PBEsol gives GaBNP [P3m1, trigonal] (biaxial ε_∥ = +2.4%, (0001) plane) a longitudinal sound velocity v_l (polycrystalline) of 8.236 km s⁻¹, a polycrystalline transverse sound velocity of 5.123 km s⁻¹ and a Debye temperature Θ_D from the average sound velocity of 729.9 K.

PBEsol gives Ag₃Pd [Pm3̄m, cubic] a longitudinal sound velocity v_l (polycrystalline) of 4.136 km s⁻¹, a polycrystalline transverse sound velocity of 1.893 km s⁻¹ and a Debye temperature Θ_D from the average sound velocity of 251.9 K.

PBE gives rock-salt NaF [Fm-3m] a longitudinal sound velocity v_l (polycrystalline) of 5.635 km s⁻¹, a polycrystalline transverse sound velocity of 3.330 km s⁻¹ and a Debye temperature Θ_D from the average sound velocity of 466.0 K. Experimentally, NaF (Fm-3m) has a longitudinal speed of sound of 5.663 km/s (NaCl structure, polycrystal, derived from elastic constants and density, VRH average), a transverse speed of sound of 3.33 km/s (cubic, single crystal, 298 K) and a Debye temperature of 492 K (NaCl structure, 298 K, from elastic constants).

PBEsol gives Ru3OsSi4 [Im-3m] a longitudinal sound velocity v_l (polycrystalline) of 6.686 km s⁻¹, a polycrystalline transverse sound velocity of 3.499 km s⁻¹ and a Debye temperature Θ_D from the average sound velocity of 503.1 K.

PET-OMAD-S (machine-learned potential) gives B1 LiCl (external pressure of 5 GPa) a longitudinal sound velocity v_l (polycrystalline) of 6.458 km s⁻¹, a polycrystalline transverse sound velocity of 3.682 km s⁻¹ and a Debye temperature Θ_D from the average sound velocity of 499.5 K. Measurements on LiCl (Fm-3m) at ambient pressure find a Debye temperature of 422 K (calorimetric, limit T to 0 K). Measurements on LiCl (rock salt, Fm-3m) at ambient pressure find a longitudinal speed of sound of 5.256 km/s (295 K, Hill average of measured single-crystal constants, ultrasonic pulse) and a transverse speed of sound of 3.046 km/s (295 K, Hill average of measured single-crystal constants, ultrasonic pulse).

PBEsol predicts that zinc-blende InP [F-43m] (+1% biaxial strain in the (110) plane) has a longitudinal sound velocity v_l (polycrystalline) of 4.729 km s⁻¹, a polycrystalline transverse sound velocity of 2.606 km s⁻¹ and a Debye temperature Θ_D from the average sound velocity of 292.8 K. In experiments on unstrained InP (F-43m), the transverse speed of sound is 3.08 km/s. In experiments on unstrained InP (zincblende, F-43m), the longitudinal speed of sound is 5.13 km/s (300 K) and the Debye temperature is 321 K (0 K).

PBE predicts that Ag₂AlGaTe₄ [I4̄, tetragonal] has a longitudinal sound velocity v_l (polycrystalline) of 3.456 km s⁻¹, a polycrystalline transverse sound velocity of 1.768 km s⁻¹ and a Debye temperature Θ_D from the average sound velocity of 186.9 K.

PET-MAD-S 1.6 (machine-learned potential) gives AuCu3-type YIn₃ a longitudinal sound velocity v_l (polycrystalline) of 3.486 km s⁻¹, a polycrystalline transverse sound velocity of 1.911 km s⁻¹ and a Debye temperature Θ_D from the average sound velocity of 218.3 K.

PET-OMat-S (machine-learned potential) predicts that VFeP [F4̄3m, cubic] has a longitudinal sound velocity v_l (polycrystalline) of 7.798 km s⁻¹, a polycrystalline transverse sound velocity of 4.483 km s⁻¹ and a Debye temperature Θ_D from the average sound velocity of 636.6 K.

PBEsol gives Hf₄Ni₄SnGe₃ [P4̄3m, cubic] a longitudinal sound velocity v_l (polycrystalline) of 5.046 km s⁻¹, a polycrystalline transverse sound velocity of 2.882 km s⁻¹ and a Debye temperature Θ_D from the average sound velocity of 373.2 K.

PBEsol gives BeTe [F4̄3m, cubic] (biaxial ε_∥ = -0.8%, (001) plane) a longitudinal sound velocity v_l (polycrystalline) of 4.790 km s⁻¹, a polycrystalline transverse sound velocity of 2.837 km s⁻¹ and a Debye temperature Θ_D from the average sound velocity of 334.7 K.

LDA gives rock-salt SrS [Fm-3m] a longitudinal sound velocity v_l (polycrystalline) of 5.289 km s⁻¹, a polycrystalline transverse sound velocity of 3.098 km s⁻¹ and a Debye temperature Θ_D from the average sound velocity of 346.5 K.

PBE gives B1 PbTe a longitudinal sound velocity v_l (polycrystalline) of 3.004 km s⁻¹, a polycrystalline transverse sound velocity of 1.756 km s⁻¹ and a Debye temperature Θ_D from the average sound velocity of 176.9 K. Experimentally, it has a longitudinal speed of sound of 2900 m/s (NaCl type), a transverse speed of sound of 1559 m/s, or 1.559 km/s and a Debye temperature of 135.2 K (rock-salt, from thermal expansion V(T) fit, powder X-ray diffraction).

PBEsol gives SrPbW2O8 [I-4] a longitudinal sound velocity v_l (polycrystalline) of 3.860 km s⁻¹, a polycrystalline transverse sound velocity of 1.953 km s⁻¹ and a Debye temperature Θ_D from the average sound velocity of 266.3 K.

PBEsol gives zinc-blende CdSe (biaxial ε_∥ = +0.8%, (001) plane) a longitudinal sound velocity v_l (polycrystalline) of 3.577 km s⁻¹, a polycrystalline transverse sound velocity of 1.660 km s⁻¹ and a Debye temperature Θ_D from the average sound velocity of 182.6 K. Experimentally, unstrained CdSe (P63mc) has a longitudinal speed of sound of 3.86 km/s (300 K), a transverse speed of sound of 1.59 km/s and a Debye temperature of 181 K.

PET-MAD-S 1.6 (machine-learned potential) gives NbTiMo₂ [Fm3̄m, cubic] a longitudinal sound velocity v_l (polycrystalline) of 4.899 km s⁻¹, a polycrystalline transverse sound velocity of 2.165 km s⁻¹ and a Debye temperature Θ_D from the average sound velocity of 285.7 K.

PBEsol gives alpha-LiAlO₂ (under +2.25% shear between [0001] and [11̄00]) a longitudinal sound velocity v_l (polycrystalline) of 9.246 km s⁻¹, a polycrystalline transverse sound velocity of 5.617 km s⁻¹ and a Debye temperature Θ_D from the average sound velocity of 921.4 K. Measurements on unstrained LiAlO2 (phase not stated) find a Debye temperature of 676 K (calorimetric, low-temperature heat capacity).

PBEsol predicts that InAlP₂ [P4̄m2, tetragonal] (+1.6% [110] uniaxial strain) has a longitudinal sound velocity v_l (polycrystalline) of 5.819 km s⁻¹, a polycrystalline transverse sound velocity of 3.202 km s⁻¹ and a Debye temperature Θ_D from the average sound velocity of 374.4 K.

PBEsol predicts that Al₄SbP₃ [P4̄3m, cubic] has a longitudinal sound velocity v_l (polycrystalline) of 6.593 km s⁻¹, a polycrystalline transverse sound velocity of 3.679 km s⁻¹ and a Debye temperature Θ_D from the average sound velocity of 432.8 K.

PBEsol gives B20 FeSi (external pressure of 8 GPa) a longitudinal sound velocity v_l (polycrystalline) of 8.636 km s⁻¹, a polycrystalline transverse sound velocity of 4.998 km s⁻¹ and a Debye temperature Θ_D from the average sound velocity of 757.4 K. In experiments on FeSi (P213) at ambient pressure, the Debye temperature is 690 K (from elastic constants, ultrasonic elastic constants).

PBEsol predicts that HfZrTi₂N₂ [Amm2, orthorhombic] has a longitudinal sound velocity v_l (polycrystalline) of 6.696 km s⁻¹, a polycrystalline transverse sound velocity of 3.768 km s⁻¹ and a Debye temperature Θ_D from the average sound velocity of 521.7 K.

PET-OMAD-S (machine-learned potential) gives LiHgP [F4̄3m, cubic] a longitudinal sound velocity v_l (polycrystalline) of 3.772 km s⁻¹, a polycrystalline transverse sound velocity of 2.088 km s⁻¹ and a Debye temperature Θ_D from the average sound velocity of 261.8 K.

PBEsol gives AlB₃N₄ [P4̄m2, tetragonal] (biaxial ε_∥ = -1.5%, (100) plane) a longitudinal sound velocity v_l (polycrystalline) of 13.96 km s⁻¹, a polycrystalline transverse sound velocity of 8.475 km s⁻¹ and a Debye temperature Θ_D from the average sound velocity of 1477 K.

PET-OMAD-S (machine-learned potential) gives zinc-blende ZnSe [F4̄3m, cubic] a longitudinal sound velocity v_l (polycrystalline) of 4.312 km s⁻¹, a polycrystalline transverse sound velocity of 2.284 km s⁻¹ and a Debye temperature Θ_D from the average sound velocity of 269.7 K. Experiment gives it a longitudinal speed of sound of 4.27 km/s (298 K), a transverse speed of sound of 2.46 km/s and a Debye temperature of 273 K.

PBEsol gives Y2SeS [P4/mmm] a longitudinal sound velocity v_l (polycrystalline) of 5.192 km s⁻¹, a polycrystalline transverse sound velocity of 2.704 km s⁻¹ and a Debye temperature Θ_D from the average sound velocity of 323.1 K.

PBEsol predicts that GeC [R3̄m, rhombohedral] (-1.2% [0001] uniaxial strain) has a longitudinal sound velocity v_l (polycrystalline) of 7.801 km s⁻¹, a polycrystalline transverse sound velocity of 4.838 km s⁻¹ and a Debye temperature Θ_D from the average sound velocity of 691.3 K.

MACE-MPA-0 (machine-learned potential) predicts that fluorite-type AuGa₂ has a longitudinal sound velocity v_l (polycrystalline) of 3.022 km s⁻¹, a polycrystalline transverse sound velocity of 1.212 km s⁻¹ and a Debye temperature Θ_D from the average sound velocity of 150.8 K. When it is measured, the Debye temperature is 192 K (calorimetric, specific heat at 1.4-4.2 K).

PBEsol gives rock-salt CaTe [Fm3̄m, cubic] (biaxial ε_∥ = -1%, (111) plane) a longitudinal sound velocity v_l (polycrystalline) of 4.142 km s⁻¹, a polycrystalline transverse sound velocity of 2.408 km s⁻¹ and a Debye temperature Θ_D from the average sound velocity of 253.9 K.

PET-OMAD-S (machine-learned potential) gives Heusler TiNi₂Ga a longitudinal sound velocity v_l (polycrystalline) of 5.454 km s⁻¹, a polycrystalline transverse sound velocity of 2.515 km s⁻¹ and a Debye temperature Θ_D from the average sound velocity of 365.7 K.

MACE-MPA-0 (machine-learned potential) predicts that NaCl-type ScSb has a longitudinal sound velocity v_l (polycrystalline) of 4.704 km s⁻¹, a polycrystalline transverse sound velocity of 2.732 km s⁻¹ and a Debye temperature Θ_D from the average sound velocity of 306.3 K.

PET-OMAD-S (machine-learned potential) gives rock-salt LiF a longitudinal sound velocity v_l (polycrystalline) of 7.731 km s⁻¹, a polycrystalline transverse sound velocity of 4.575 km s⁻¹ and a Debye temperature Θ_D from the average sound velocity of 753.9 K. Measurements on it find a longitudinal speed of sound of 7.15 km/s (rock salt, polycrystal), a transverse speed of sound of 4.285 km/s (rock salt, 297 K, adiabatic, Hill average from single-crystal constants, resonance) and a Debye temperature of 730 K.

PET-OMat-S+D3(BJ) (machine-learned potential) predicts that half-Heusler TaFeSb [F4̄3m, cubic] has a longitudinal sound velocity v_l (polycrystalline) of 5.040 km s⁻¹, a polycrystalline transverse sound velocity of 2.770 km s⁻¹ and a Debye temperature Θ_D from the average sound velocity of 357.1 K.